Computed values

Crystal; Space group; System; experimental value; Theory; Result
magnesium lead mercury telluride (MgPbHg2Te4); I-42m; constrained to the MgCdHg2Te4 lattice; -; DFT-PBEsol; calculated smallest direct gap 1.036 eV
BaSr2MgAs2O; I4mm; constrained to the BaSr2MgSb2O lattice; -; DFT-HSE06; calculated smallest direct gap 0.860 eV
magnesium ruthenium hydride (Mg2RuH6); Fm-3m; under uniaxial strain of -1% in the [111] direction; -; B1WC; calculated smallest direct gap 4.415 eV
Pb3Si3N8; P-6; +1.6% biaxial strain in the (0001) plane; -; GW (G0W0 from r2SCAN); calculated smallest direct gap 0.885 eV
magnesium zirconium lead oxide (Mg2ZrPbO6); R3; -; -; TASK; calculated smallest direct gap 3.722 eV
Mg8SSe7; P3m1; (0001) in-plane biaxial strain of -4.5%, no out-of-plane cell relaxation; -; SCAN+rVV10; calculated smallest direct gap 3.567 eV
chalcopyrite ZnSnP2; I-42d; -; band gap = 1.69 eV (295 K, band-to-band photoluminescence); DFT-HSE06; "calculated smallest direct gap 1.727 eV; median of the energy distribution of optical transitions 5.038 eV"
PbCd2SSe2; P3m1; constrained to the PbGe2SSe2 lattice; -; r2SCANh; calculated smallest direct gap 1.857 eV
LuHBrI; P3m1; -; -; HSE06+D3(BJ); calculated smallest direct gap 4.241 eV
YAlGeO5; Pbam; -; -; DFT-HSE06; calculated smallest direct gap 5.915 eV
C16H16N2Se4; P-1; constrained to the C16H16N2S4 lattice; -; HSE06+D3(BJ); calculated smallest direct gap 2.109 eV
C12H12S4; P2_1/c; -; -; TASK; calculated smallest direct gap 1.960 eV
C10H6Cl6N2O2; P-1; -; -; HSE06+D3(BJ); calculated smallest direct gap 3.750 eV
SiCl4; I-43m; at 2 GPa; -; HSE06+D3; "calculated smallest direct gap 7.421 eV; hole effective mass mh* harmonically averaged over directions 1.536 m0"
C10H10O4Te2; P-1; -; -; r2SCAN+D3(BJ); calculated smallest direct gap 2.980 eV
C22H18B2; P2_1/c; -; -; non-SCC DFTB+LJ (tight binding); calculated smallest direct gap 2.202 eV
RbAgSiCl6; P312; under 2 GPa pressure; -; DFT-HSE06; "calculated smallest direct gap 4.359 eV; median of the energy distribution of optical transitions 11.16 eV"
Cs2AgBiCl6 double perovskite; Fm-3m; -; -; DFT-HSE06; "calculated smallest direct gap 3.935 eV; hole effective mass mh* harmonically averaged over directions 0.456 m0"
WSBr4; P-1; -; -; DD-r2SCANH; calculated smallest direct gap 3.026 eV
cubic BaTiO3; -; strained +1.5% in shear between [001] and [110]; unstrained BaTiO3 (Pm-3m): band gap = 3.41 eV (thermal gap from high-temperature equilibrium conductivity (above 600 C), conductivity minimum vs PO2); DFT-PBEsol; calculated smallest direct gap 1.799 eV
Cs2SiAsP; Ima2; -; -; mTASK; calculated smallest direct gap 3.376 eV
Be2Sn2P3As; C2; -; -; DFT-r2SCAN; calculated smallest direct gap 1.261 eV
Ca2As2O7; P-1; -; -; DFT-HSE06; "calculated smallest direct gap 5.562 eV; median of the energy distribution of optical transitions 11.90 eV"
potassium aluminum selenide (KAlSe2); I-42d; -; -; DFT-HSE06; "calculated smallest direct gap 3.757 eV; hole effective mass mh* harmonically averaged over directions 0.793 m0"
Ga4AlAsP4; Imm2; -; -; DFT-HSE06; calculated smallest direct gap 2.168 eV
Pb2SSe; -; 2D sheet, strained -1.6% along both in-plane axes; -; DFT-PBEsol; calculated smallest direct gap 1.174 eV
gallium aluminum phosphide (Ga2AlP3); Cm; Cm chemical order, 50% hetero-pairs; -; DFT-PBEsol; calculated smallest direct gap 1.423 eV
CsRbCa2As2; P4mm; -; -; DD-r2SCANH; calculated smallest direct gap 2.758 eV
CdZn5Se2Te4; P3m1; -; -; DFT-HSE06; "calculated smallest direct gap 1.193 eV; hole effective mass mh* harmonically averaged over directions 0.358 m0"
Al2CS; P-4m2; -; -; AM05; calculated smallest direct gap 1.216 eV
alpha-WCl6; -; strained +6.75% in shear between [1-100] and [11-20]; -; HSE06+D3; "calculated smallest direct gap 2.821 eV; hole effective mass mh* harmonically averaged over directions 3.184 m0; strain energy 1.292 meV per atom; σ_shear 0.213 GPa"
mercury nitride (HgN2); C2/m; -; -; DFT-HSE06; calculated smallest direct gap 1.780 eV